crystal; space group; case; theory; result; experiment
wakefieldite (YVO₄); -; -; GGA-PBEsol; volume 13.1 Å³/atom; volume 13.28 Å³/atom (diffraction)
trigonal YScAlN₃; No. 156; -; LDA; computed smallest direct gap 1.424 eV; -
GaAlAsSb; R3m; neutral As-on-Ga antisite, 28-atom cell, from the pure elements; PET-MAD-S 1.6 (machine-learned potential); formation energy 1.68 eV; -
triclinic TaNbPN; No. 1; -; HSE; computed band gap 0.23 eV; -